* half-Heusler LuNiBi(110), no spin: r2SCAN+rVV10 workfunction 3.73 eV
* tetragonal LuCoSi3 (space group I4mm, no. 107), H_i: r2SCAN binding energy of a single interstitial H atom -0.75 eV, excess volume of the cell with one added H atom over the pristine cell 2.8 Å3, total magnetic moment of the cell with one extra H atom relative to the pristine cell 0.00 μ_B
* orthorhombic SrCaSi (space group Pnma, no. 62): r2SCAN volume per atom 30.3 Å3/atom; vs lab value: volume = 30.63 Å³/atom (diffraction)
* monoclinic Mg2Au3TaO6 (space group C2/m, no. 12): the study of doping limits (r2SCAN, against HSE06's band edges) VBM-referenced Fermi energy at the hole-doping limit -1.17 eV, n-type doping limit (E_CBM − E_F) 1.53 eV